First-principles data

At the r²SCAN level, CaFeS6Sc2 (R-3) shows an E_form of -1.50 eV/atom.
At the PET-OMat-S (machine-learned potential) level, Hf2Ni4ZnGa (P-3m1) (+0.8% uniaxial strain along [1-100]) shows an E_strained − E_unstrained of 0.484 meV/atom and a uniaxial stress (tension positive) of 1.329 GPa.
According to r2SCAN+rVV10, Se8Ta2VW (P3m1) (constrained to the Ta2WVS8 lattice) has a mean nearest-neighbour (NN) spacing of 2.516 angstrom and a ⟨dNN⟩ (Se site, 3-fold coordination) of 2.516 angstrom.
According to PBEsol, Nb5Te4 (I4/m) (+1% isotropic strain within the (001) plane) has a density of electronic states g(E) within roughly 0.2 eV on either side of the Fermi level of 0.580 states/eV per atom, an E_strained − E_unstrained of 2.043 meV/atom and a mean in-plane normal stress in the tension-positive convention of 1.729 GPa.
According to PBEsol, Co2MgNb (Fm-3m) has a softest optical mode frequency at q = 0 (negative if unstable) of 193.3 cm^-1.
At the rev-vdW-DF2 level, BaIn2O4 (I4/mmm) shows an E_form of -1.96 eV/atom.
According to r²SCAN, GaIn2P3 (Immm) has a V/N of 19.4 Å³/atom.
According to PBEsol, GaMoNi2 (P4/mmm) has a density of electronic states g(E) within roughly 0.2 eV on either side of the Fermi level of 0.803 states/eV per atom, a mean Fermi velocity ⟨vF⟩ of 3.798 10⁵ m/s, an isotropic shear modulus μ (Hill approximation) of 90.66 GPa, a VRH Young's modulus of 238.8 GPa, a C11 of 337.2 GPa and a C12 of 139.7 GPa.
At the PBEsol level, Al4Ga2PSb5 (P3m1) shows a R(589 nm) of 41.75 %, a RI at 589 nm of 4.581, an extinction coefficient at 589 nm of 0.554, a RI at 193 nm of 0.826 and an extinction coefficient at 193 nm of 2.280.
At the PET-OMat-S (machine-learned potential) level, CoCsS2 (Immm) (-2.25% biaxial strain parallel to (100), zero out-of-plane strain) (remark: doubtful: it relaxed to a cell whose proportions differ from the given one's by over 8%) shows an E_strained − E_unstrained of 4.136 meV/atom and a mean in-plane normal stress in the tension-positive convention of -1.017 GPa.
According to PBEsol+DMFT, FeMgPd6 (P4/mmm) (-1% isotropic strain within the (001) plane) has a computed energy gap of 0.00 eV.
At the MS2 level, Mg2O5Sc2 (P6_3/mmc) (-4.5% [1-100] uniaxial strain) shows a computed Eg (direct) of 3.755 eV.
According to r²SCAN, Ca2LiPt2 (Immm) has a D_calc of 7.640 g/cc, a mean nearest-neighbour (NN) spacing of 2.744 angstrom, an a of 4.243 angstrom, a cell parameter along the b axis of 5.667 angstrom, a lattice constant c of 8.628 angstrom and a ⟨dNN⟩ (Li site, 4-fold coordination) of 2.579 angstrom.
According to PET-OMAD-S (machine-learned potential), Y3TaO7 (Cmcm) has a V/N of 13.0 Å³/atom. Measurements on Y3TaO7 (C2221) find a volume of 13.17 Å³/atom (diffraction).
According to r²SCAN, Ag3BiSe4 (I-42m) has a density of electronic states g(E) within roughly 0.2 eV on either side of the Fermi level of 0.514 states/eV per atom.
At the HSE06 level, Fe2Mn2Pt3 (C2/m) (remark: not the ground state) shows a density of electronic states g(E) within roughly 0.2 eV on either side of the Fermi level of 0.310 states/eV per atom, a degree of spin polarisation around EF of -28.56 % and a maximum atom-resolved spin moment of 4.319 Bohr magnetons.